In the lab, InAs (F-43m) shows an ionisation energy of 5.3 eV (photoemission threshold). Within r2SCAN, a (11-20) slab of 2H-InAs (10.7-Å-thick slab) is found to have an ionization energy of 5.2 eV.
Within r2SCAN, a (0 1 0) slab of Al1 As6 Ga1 In4 (space group Cm) (18.9-Å-thick slab) is found to have an ionization energy of 5.1 eV.
Within r²SCAN+D3(BJ), a 2D slab of Ga4 In2 S3 Se3 (space group Cm) (1L nanosheet) is found to have a formation energy from the elements of -0.7 eV/atom.
Within PET-MAD-S 1.6 (machine-learned potential), a (11-20) slab of δ-WN (7.2-Å-thick slab) is found to have an E_surf of 2.0 J/m2.
Experimentally, SiO2 (phase not stated) has an electron affinity of 0.9 eV. A (1 1 0) slab of orthorhombic tridymite (SiO2) (space group C2221) (13.0-Å-thick slab) was studied in HSE06@PBE, where its E_vac − E_CBM equals 4.3 eV.
The (100) surface of HfSiSe (space group P4/nmm) (7.1 Å film) was studied in PBE, where its E_vac − E_CBM equals 4.7 eV.
Within r²SCAN+rVV10, a sheet of CdH2O2 (space group P-3m1) (3 layers) is found to have a cleaving energy of 0.6 J/m2.
A (11-20) slab of NiAs-type PtSb (space group P63/mmc) (6.3-Å-thick slab) was studied in PBE, where its density of states within about 0.2 eV of the Fermi energy equals 0.588 states/eV per atom.
Within PBE, the (010) surface of GeSiN2O (space group Cc) (5.7 Å film) is found to have a mean nearest-neighbor separation of 1.683 Å, a film thickness measured between the outermost atomic centers of 4.378 Å and a shortest interatomic distance of 1.627 Å.
A (1 0 0) slab of B2 Co1 Fe1 (space group Pmn21) (6.0-Å-thick slab) was studied in PBEsol, where its mean nearest-neighbor separation equals 1.915 Å, its film thickness measured between the outermost atomic centers equals 4.406 Å and its shortest interatomic distance equals 1.774 Å.
As measured, bulk MgCl2 (R-3m) has a band gap of 7.5 eV (estimated from Cl K X-ray emission and absorption spectra). A 2D slab of chloromagnesite (MgCl2) (N = 3 layers) was studied in HSE06@PBE, where its calculated VBM–CBM gap equals 7.2 eV.
Within SevenNet-0 (machine-learned potential), ordered Pb3ZnSe1.5Te2.5 (space group Amm2) is found to have a volume per atom of 32 Å³ per atom.
Ge substituting for As (site 3 of 8) in As4P (space group Cm) (1 in 24) was studied in PBE+D3(BJ), where its density of states within about 0.4 eV of the Fermi energy equals 0.162 states/eV per atom.
In2AlGa2As5 (space group P1) was studied in vdW-DF, where its E_mix (ref. In2Ga3As5 and In2Al3As5, both C2) equals 1.975 meV per atom.
In the lab, the (110) surface of Al (Fm-3m) shows a work function of 4.3 eV (fcc, (110) face, ultraviolet photoemission). The (110) surface of Al (space group Fm-3m) (5.6 Å film) was studied in r2SCAN, where its work function Φ equals 4.1 eV.
Within PBEsol, SrPbHf2O6 (space group I-42m) is found to have a unit cell dimension a of 5.723 Å, a c-axis lattice parameter of 8.269 Å, a density of 9.168 g/cm^3, a mean nearest-neighbor separation of 2.177 Å and a shortest interatomic distance of 2.067 Å.
As1 Ga3 P2 (space group P3m1) was studied in PBE+D3(BJ), where its calculated largest spacing between adjacent energy levels near the Fermi level equals 1.206 eV and its calculated energy of the lowest unoccupied state relative to the highest occupied state equals 1.206 eV.
Within LDA, the (11-20) surface of Al2AsBi (space group R3m) (4.2 Å film) is found to have an ionization energy of 5.3 eV.
Within LDA, a neutral nitrogen vacancy in C1 N2 Nb3 (space group P-6m2) (24-atom cell, μi = μi(pure element)) (remark: doubtful: it includes the strain energy of another functional's geometry) is found to have a formation energy of 4.4 eV.
Within PET-OMat-S (machine-learned potential), In1 N6 Si2 Y1 Zn2 (space group P1) is found to have a polycrystalline transverse sound velocity of 3.789 km s⁻¹ and a Debye temperature from elastic constants of 543.4 K.
Experiment gives AgCl (Fm-3m) an electron affinity of 3 eV. Within HSE06, a (0 0 1) slab of B1 AgCl (11.2-Å-thick slab) is found to have an E_vac − E_CBM of 4.0 eV.
A 2D slab of Janus PtSSe (N = 3 layers) was studied in PBE+D3(BJ), where its cleaving energy equals 0.8 J/m2.
Within PBEsol, the (100) surface of Fe2Co (space group Fmmm) (5.6 Å film) is found to have a mean nearest-neighbor separation of 2.327 Å, a film thickness measured between the outermost atomic centers of 4.127 Å and a shortest interatomic distance of 2.316 Å.
Experimentally, TiSi2 (Fddd) has a volume of 14.14 Å³/atom (diffraction). C54 TiSi2 (space group Fddd) was studied in r2SCAN, where its volume per atom equals 14 Å³ per atom.
The (110) surface of fluorite-type CoSi2 (space group Fm-3m) (5.6 Å film) was studied in PBEsol, where its calculated VBM–CBM gap equals 0.0 eV.
The (110) surface of TiTaNbC3 (space group I4mm) (4.4 Å film) was studied in PBE, where its mean nearest-neighbor separation equals 2.146 Å, its film thickness measured between the outermost atomic centers equals 2.291 Å and its shortest interatomic distance equals 2.137 Å.
A (10-10) slab of ordered Si0.5Ge0.5 (space group R-3m) (H-terminated 5.7 Å slab) was studied in HSE06@PBE, where its ionization energy equals 5.4 eV.
Within PBEsol, ordered TiNiSn0.5Si0.5 (space group Pmn21) is found to have a volume per atom of 15 Å³ per atom.
A (1 1 0) slab of rock-salt CaSe (space group Fm-3m) (6.2-Å-thick slab) was studied in r2SCAN, where its ionization energy equals 4.2 eV.
Within PBE0, a silicon atom occupying an aluminum lattice site (site 1 of 3) in ordered In0.25Al0.75N (space group P3m1) (8.33% Si substitution) is found to have a calculated largest spacing between adjacent energy levels near the Fermi level of 1.441 eV and a calculated energy of the lowest unoccupied state relative to the highest occupied state of 0.000 eV.
A (10-10) slab of Cr1 Mo3 N4 (space group P-3m1) (7.3-Å-thick slab) was studied in r2SCAN (remark: doubtful: it includes the strain energy of another functional's geometry), where its E_surf equals 2.3 J/m2.
A (0 1 0) slab of Hf1 Si1 Ta1 (space group Amm2) (7.1-Å-thick slab) was studied in PBEsol, where its work function Φ equals 4.6 eV.